{"formula": "Al2InNP2", "sg": "I-4m2, No. 119", "case": "-1.5% uniaxial strain parallel to [001]", "xc": "MACE-MPA-0 (machine-learned potential)", "strain energy [meV per atom]": 0.817, "tension-positive uniaxial stress [GPa]": -0.975}
{"formula": "ordered GaAs0.8Sb0.2", "sg": "Imm2, No. 44", "xc": "GFN1-xTB (tight binding)", "lowest ω_opt(Γ) (< 0 if imaginary) [cm^-1]": 34.99}
{"formula": "IrRuYSi2", "sg": "I-4m2, No. 119", "xc": "DFT (PBEsol)", "density of electronic states g(E) within roughly 0.2 eV on either side of the Fermi level [states/eV per atom]": 0.317, "G_Hill [GPa]": 103.1, "polycrystalline Young's modulus (Hill) [GPa]": 259.5, "elastic stiffness c11 [GPa]": 314.9, "elastic stiffness c12 [GPa]": 134.4, "elastic stiffness c13 [GPa]": 106.7}
{"formula": "aluminum arsenate", "sg": "I4_1md, No. 109", "xc": "TASK", "theoretical band gap Eg [eV]": 2.23}
{"formula": "ordered VCoSi0.25Ge0.75", "sg": "P-43m, No. 215", "xc": "B3PW91", "remark": "doubtful: it includes the strain energy of another functional's geometry", "formation energy referenced to the F-43m phases of VCoGe and VCoSi [meV per atom]": 0.899}
{"formula": "VTiC", "sg": "Cmmm, No. 65", "xc": "DFT-LDA", "remark": "doubtful: it includes the strain energy of another functional's geometry", "enthalpy of formation [eV/atom]": -0.60}
{"formula": "Rh3Ca2As", "sg": "R-3m, No. 166", "xc": "DFT (PBEsol)", "elastic stiffness c33 [GPa]": 228.7, "elastic stiffness c44 [GPa]": 35.72, "orientationally averaged unscreened plasma frequency [eV]": 3.744, "ωp (basal plane) [eV]": 3.382, "bare c-axis plasma frequency ωp,c [eV]": 4.378, "ρ × λ (directional average) [10⁻¹⁶ Ω m²]": 15.68}
{"formula": "CdBeGe2P4", "sg": "I-4, No. 82", "xc": "DFT (PBEsol)", "bulk modulus B0 [GPa]": 81}
{"formula": "InGaNAs", "sg": "Pmn2_1, No. 31", "case": "(001) biaxial strain, ε = -2%", "xc": "PET-OMat-S (machine-learned potential)", "lowest ω_opt(Γ) (< 0 if imaginary) [cm^-1]": 66.10}
{"formula": "pyrochlore lutetium titanate", "sg": "Fd-3m, No. 227", "case": "-1% uniaxial strain parallel to [001]", "xc": "r2SCAN+rVV10+SOC", "average volume per atom [Å³/atom]": 11.2}
{"formula": "2H-silver aluminate", "case": "(0001) biaxial strain, ε = +1%", "xc": "DFT (PBEsol)", "remark": "without LO-TO splitting", "highest phonon wavenumber at q = 0 (without LO–TO splitting) [cm^-1]": 769, "observed": "unstrained AgAlO2 (3-layer polytype, R-3m): highest zone-centre phonon 711 cm⁻¹ (powder, Raman)"}
{"formula": "Ga2Mn2La", "sg": "I4/mmm, No. 139", "xc": "DFT (PBEsol)", "remark": "not the ground state", "elastic stiffness c13 [GPa]": 70.81, "elastic stiffness c33 [GPa]": 109.2, "elastic stiffness c44 [GPa]": 48.34, "maximum local spin moment [Bohr magnetons]": 2.640, "VRH Poisson's ratio": 0.334, "longitudinal wave velocity of the polycrystalline aggregate [km s⁻¹]": 4.229}